At the HSEsol level, ZrRuSb in F-43m shows a density of states within about 0.4 eV of the Fermi level of 0.944 states/eV per atom.

According to HISS, the (110) surface of Si2GeSn in Fmm2 (13.0 Å film, hydrogen-capped) has a calculated smallest direct gap of 1.630 eV.

According to r2SCAN+SOC, I on the Te site (I_Te) (next to 3 Pd) in Hf1 Pd1 Te4 in P-3m1, trigonal (sublattice concentration 1/16) has a density of states within about 0.4 eV of the Fermi level of 0.456 states/eV per atom.

According to HSE06, Sb1 Sc2 Se1(1 0 0) in Pnma, orthorhombic (film thickness 13.5 Å) has a work function of 4.22 eV.

At the rev-vdW-DF2 level, the (101) surface of Ru4AuAl5 in P4/mmm (8.9 Å film) shows a work function of 4.17 eV.

At the HISS level, Ni on the Si site (Ni_Si) in Sc5 Si3 in P6_3/mcm, hexagonal (sublattice concentration 1/12) shows a density of states within about 0.4 eV of the Fermi level of 0.457 states/eV per atom.

According to PBEsol, Ga1 La1 Ni2 in R-3m, rhombohedral has a formation energy of -0.51 eV/atom.

At the optPBE-vdW level, In on the Al site (In_Al) in Al2 Se4 Sr1 in Cccm, orthorhombic (sublattice concentration 1/16) shows a calculated widest gap near the Fermi level of 2.778 eV and a calculated gap between filled and empty levels of 2.778 eV.

According to r2SCAN+D3(BJ)-ATM, Al2 As6 Ga3 In1(1 0 0) in C2, monoclinic (film thickness 6.1 Å) (remark: doubtful: it includes the strain energy of another functional's geometry) has a surface energy of 0.92 J/m2.

At the PET-OMat-S (machine-learned potential) level, Al3 Nb2 Ni1 in P6_3/mmc, hexagonal shows a lowest optical phonon at the zone centre (negative if imaginary) of 130.6 cm⁻¹.

At the r2SCAN+rVV10 level, Zr on the Pt site (Zr_Pt) in 1T-PtS2 (sublattice concentration 1/9) shows a calculated widest gap near the Fermi level of 0.934 eV and a calculated gap between filled and empty levels of 0.934 eV. When undoped PtS2 (P-3m1) is measured, the band gap is 0.95 eV.

According to PBEsol, full-Heusler LiIrGa2 has a lattice constant a of 6.017 Å. Experimentally, LiIrGa2 (Fm-3m) has a = 6.004 Å (diffraction).

At the r2SCAN+SOC level, a neutral N-site vacancy (V_N) (next to 1 Ti and 5 Zr) in N4 Nb1 Ti1 Zr2 in P4mm, tetragonal (32-atom supercell, referenced to the pure elements) shows a formation energy of 3.58 eV.

According to PBEsol, Cs2RbAg3As2 in R-3m has a formation energy of -0.31 eV/atom.

According to HSE06, ordered PbSe0.5Te0.5(1 0 0) in Pmn2_1, orthorhombic (film thickness 11.4 Å) has an ionization energy of 4.89 eV.

At the HSE06 level, Fe1 Sc4 Te1(0 0 1) in C2/c, monoclinic (film thickness 7.6 Å) shows a work function of 3.08 eV.

At the PBEsol+DMFT level, Zn on the Pt site (Zn_Pt) in L12 Fe3Pt in Pm-3m, cubic (sublattice concentration 1/8) shows a largest lasting moment of a d shell in the paramagnet of 2.270 μB and a largest instantaneous moment of a d shell of 2.639 μB.

At the rev-vdW-DF2 level, wurtzite-derived Zn2SbN3 in Cmc2_1, orthorhombic (remark: doubtful: it includes the strain energy of another functional's geometry) shows a formation energy of 0.09 eV/atom.

At the HSE06 level, a neutral Zn-site vacancy (V_Zn) (site 1 of 2) in Hg3 Mg1 Te6 Zn2 in P3m1, trigonal (36-atom supercell, referenced to the pure elements) (remark: doubtful: it includes the strain energy of another functional's geometry) shows a formation energy of 3.15 eV.

At the r2SCAN+D3(BJ) level, a neutral In-site vacancy (V_In) (site 1 of 6) in In3 S1 Se2 in P3m1, trigonal (36-atom supercell, referenced to the pure elements) shows a formation energy of 3.25 eV.

According to PBEsol+D3(BJ), Al1 Cu1 Hg2 S4 in I-4, tetragonal has a calculated gap between filled and empty levels of 0.190 eV.

At the OFR2 level, Ta4MoSSe9 in Cm shows a density of states within about 0.4 eV of the Fermi level of 0.543 states/eV per atom.

According to r2SCAN+D3(BJ), ordered Zr0.25Ti0.75Se2 in R-3m, rhombohedral has a formation energy of -1.34 eV/atom.

According to BLYP, Al1 S2 Sn1(11-20) in R-3m, rhombohedral (film thickness 5.2 Å) (remark: doubtful: it includes the strain energy of another functional's geometry) has a surface energy of 0.30 J/m2.

According to r2SCAN, a neutral In-on-Sb antisite in Ti4InSbN2 in P-6m2 (32-atom cell) has a density of states within about 0.4 eV of the Fermi level of 0.594 states/eV per atom.

At the BLYP level, Cu on the Ni site (Cu_Ni) in Ba3 Ni1 O4 in R-3c, rhombohedral (sublattice concentration 1/4) shows a net spin moment of the cell of 7 μB and a largest spin moment on one atom of 1.284 μB.

At the HSE06 level, ordered Ga0.2Al0.8N(1 0 0) in I-4, tetragonal (film thickness 7.0 Å) shows a calculated band gap of 1.61 eV.

According to HSE06, tetragonal scheelite BiVO4(1 0 1) (film thickness 4.7 Å) has an ionization energy of 7.57 eV.

According to v2-sregTM, the (010) surface of ScPdAu4 in C2/m (8.6 Å film) has a calculated band gap of 0.00 eV.

According to vdW-DF3-opt2, a neutral Pd-site vacancy (V_Pd) (site 1 of 2) in Ca1 In6 Pd6 in C2/m, monoclinic (26-atom host supercell) has a density of states within about 0.4 eV of the Fermi level of 0.473 states/eV per atom.

According to HSE06, a neutral Pt-site vacancy (V_Pt) in Ge4 Pd5 Pt4 in P-1, triclinic (26-atom supercell, referenced to the pure elements) (remark: doubtful: it includes the strain energy of another functional's geometry) has a formation energy of 1.07 eV.

According to PBEsol, Na substituting for Mo (6-fold site) in beta′-MoO3 in P21/c (1 in 8) (remark: doubtful) has a calculated widest gap near the Fermi level of 0.554 eV and a calculated gap between filled and empty levels of 0.554 eV. Measurements on undoped MoO3 (orthorhombic alpha-MoO3, Pnma) find a band gap of 3.2 eV.